First-principles data

crystal & symmetry & system & method & remark & highest zone-center phonon frequency [cm⁻¹] & expt. \\
\hline
Zr$_{3}$HfN$_{4}$ & I4/mmm & - & PBEsol & without LO-TO splitting & 511 & - \\
ZnBeS$_{2}$ & P3m1 & - & PBEsol & without LO-TO splitting & 565 & - \\
CuS$_{2}$ & Pnnm & - & PBEsol & without LO-TO splitting & 504 & CuS2 (Pa-3): highest zone-centre phonon 512 cm⁻¹ (powder, Raman scattering in a diamond anvil cell) \\
WGe2Ru & Fm-3m & - & PBE & without LO-TO splitting & 201 & - \\
TiSi$_{2}$C$_{3}$ & I$\bar{4}$m2 & - & LDA & without LO-TO splitting & 832 & - \\
AlInP$_{2}$ & P$\bar{4}$m2 & - & PBEsol & without LO-TO splitting & 413 & - \\
MgNaGe & P4/nmm & - & PBEsol & without LO-TO splitting & 283 & - \\
ScAlN2 & R-3m & - & PBEsol & without LO-TO splitting & 682 & - \\
GeSSe & P3m1 & - & PET-OMat-S+D3(BJ) (machine-learned potential) & without LO-TO splitting & 347 & - \\
BeCd$_{2}$Se$_{3}$ & I$\bar{4}$m2 & - & LDA & without LO-TO splitting & 482 & - \\
SnNi$_{2}$Ag & Fm$\bar{3}$m & - & LDA & without LO-TO splitting & 216 & - \\
tetragonal BaO$_{2}$ & I4/mmm & biaxially strained by +2.4% in the (001) plane & r2SCAN & without LO-TO splitting & 916 & unstrained BaO2 (I4/mmm): highest zone-centre phonon 843 cm⁻¹ (powder, Raman) \\
NaCl-type YSe & - & - & PBEsol & without LO-TO splitting & 213 & - \\
Co$_{6}$TaTi & P$\bar{6}$m2 & - & SevenNet-l3i5 (machine-learned potential) & without LO-TO splitting & 274 & - \\
Cu3Au-type Cu$_{3}$Pd & - & - & PET-OMAD-S (machine-learned potential) & without LO-TO splitting & 244 & - \\
L10 TiGa & P4/mmm & - & PBEsol & without LO-TO splitting & 272 & - \\
Ag$_{2}$Y & I4/mmm & - & PBEsol & without LO-TO splitting & 176 & - \\
zircon-type VLuO$_{4}$ & I4$_{1}$/amd & at p = 3 GPa & PBEsol & without LO-TO splitting & 923 & VLuO4 (I41/amd) at ambient pressure: highest zone-centre phonon 900 cm⁻¹ (single crystal, polarized micro-Raman spectroscopy) \\
Sr$_{2}$Ge & Pnma & - & PBEsol & without LO-TO splitting & 152 & - \\
Zr$_{2}$VN$_{3}$ & P$\bar{3}$m1 & - & PBEsol & doubtful; without LO-TO splitting & 564 & - \\
Ru2Ir & P-3m1 & - & PET-OMAD-S (machine-learned potential) & without LO-TO splitting & 235 & - \\
rocksalt InSe & Fm$\bar{3}$m & - & PET-OMAD-S (machine-learned potential) & without LO-TO splitting & 100 & InSe (γ (3R), R3m): highest zone-centre phonon 225 cm⁻¹ (single crystal, A1 nonpolar mode, Raman scattering) \\
Al$_{2}$TaTi & I4/mmm & - & PBEsol & without LO-TO splitting & 321 & - \\
InBSb$_{2}$ & P$\bar{4}$m2 & - & LDA & without LO-TO splitting & 500 & - \\
VWC$_{2}$ & P$\bar{6}$m2 & - & PBEsol & without LO-TO splitting & 757 & - \\
CsCl-type AlRu & - & - & optB86b-vdW & without LO-TO splitting & 316 & - \\
hexagonal close-packed Lu & - & - & LDA & without LO-TO splitting & 129 & - \\
MoTiN & I4$_{1}$md & - & PET-OMat-S (machine-learned potential) & without LO-TO splitting & 609 & - \\
halite (NaCl) & - & uniaxial strain ε = -1.6% along [110] & PBEsol & without LO-TO splitting & 178 & NaCl (Fm-3m): highest zone-centre phonon 164 cm⁻¹ (film, far-infrared transmission) \\
LuN & Fm-3m & - & PET-OMAD-S (machine-learned potential) & without LO-TO splitting & 335 & LuN (Fm-3m): highest zone-centre phonon 273 cm⁻¹ (film, far-infrared FTIR) \\
TiTa$_{2}$C$_{3}$ & Immm & - & PBEsol & without LO-TO splitting & 682 & - \\
NbTiCAs & P4/mmm & - & PBEsol & without LO-TO splitting & 420 & - \\